DFT results

Q: What does PBE+U give for monoclinic LiFeZr₂F₁₁ (space group C2/m)?
A: The formation enthalpy is -3.71 eV/atom.

Q: What does PBE+D3 give for monoclinic indium germanate?
A: The direction-averaged hole mass m_h (harmonic mean) is 1.328 m₀.

Q: What does vdW-DF-C09 give for cubic perovskite SrIrO₃ (space group Pm3̄m)?
A: The computed bandgap energy is 0.00 eV.
When SrIrO3 (Pnma) is measured, the band gap is 0 eV (a metal, no gap).

Q: What does PBE+D3(BJ) give for InGa3Se3S (space group P3m1) (at 3 GPa)?
A: The relative volume change is -7.433 %.